Calculated properties

LDA predicts that Co3Cu5 (P2/m) has a total magnetic moment per atom of 0.59 μ_B/atom.
PBEsol gives cuprite Cu$_{2}$O (+1% uniaxial strain along [111]) a volume per atom of 12.6 Å3/atom. Experiment gives unstrained Cu2O (Pn-3m) a volume of 12.96 Å³/atom (diffraction).
EAM (force field) predicts that orthorhombic Fe$_{3}$Ni$_{3}$Pt$_{2}$ (#47) (+0.5% biaxial strain in the (010) plane) has a strain energy of 0.216 meV/atom and a mean in-plane stress (negative in compression) of 0.579 GPa.
PET-OMat-S (machine-learned potential) predicts that cubic AlInPt (#216) (+1.2% biaxial strain in the (001) plane) (remark: without LO-TO splitting) has a top zone-centre optical mode of 209 cm^-1.
PET-OMAD-S (machine-learned potential) predicts that SiSn (Fm-3m) has a Hill-averaged shear modulus G$_{H}$ of 28.56 GPa, an isotropic Young's modulus in the Voigt–Reuss–Hill (VRH) scheme of 75.79 GPa, an energy relative to the Pmm2 phase of 123.8 meV/atom, a ν$_{H}$ of 0.327, a longitudinal wave velocity of the polycrystalline aggregate of 4.442 km/s and a transverse wave speed c$_{T}$ in a polycrystalline solid of 2.253 km/s.
LDA predicts that trigonal ordered AlP$_{0.5}$As$_{0.5}$ (#156) has a Debye temperature from elastic constants of 449.4 K.
PBEsol gives orthorhombic IrSi$_{2}$V (#26) (-2% biaxial strain in the (001) plane) a density of states within about 0.2 eV of the Fermi energy of 0.545 states/eV per atom, a strain energy of 9.266 meV/atom and a mean in-plane stress (negative in compression) of -5.383 GPa.
PBEsol predicts that cubic O$_{3}$SrZr (#221) (on the lattice of SrTiO3) (remark: without LO-TO splitting) has a top zone-centre optical mode of 839 cm^-1.
GW (G0W0 from PBE) gives CsKBr2 (P-3m1) (+0.75% biaxial strain in the (0001) plane) a calculated electronic band gap of 6.66 eV.
r²SCAN predicts that cubic SbNa3 (Fm-3m) has a volume per atom of 25.9 Å3/atom. Experimentally, SbNa3 (P63/mmc) has a volume of 29.48 Å³/atom (diffraction).
PBEsol gives trigonal MoN$_{2}$Zr (#164) (+0.5% biaxial strain in the (0001) plane) a strain energy of 0.804 meV/atom and a mean in-plane stress (negative in compression) of 2.715 GPa.
PBE predicts that Heusler compound CrRu$_{2}$Si (remark: not the ground state) has a volume per atom of 12.9 Å3/atom.
HSE06 gives wolframite NiO$_{4}$W (-3.6% uniaxial strain along [001], other dimensions held) a maximum spin magnetic moment on a single atom of 1.713 μ_B. In experiments on NiO4W (P2/c), the ordered moment is 2.25 μB (for Ni, by neutron diffraction, on a single crystal).
PBE predicts that Co3Pd (Imm2) (no spin) (remark: doubtful: it includes the strain energy of another functional's geometry) has an E − E(FM start) of 362.3 meV per Co atom.
LDA gives rhombohedral Cu$_{3}$Ni$_{3}$Sn$_{2}$ (#166) (remark: doubtful: it includes the strain energy of another functional's geometry) a formation energy per atom of -0.06 eV atom⁻¹.
HSE06@PBE gives monoclinic BiCs$_{2}$O$_{4}$Sb (#5) (C2 order with 33% unlike pairs) a calculated electronic band gap of 3.21 eV.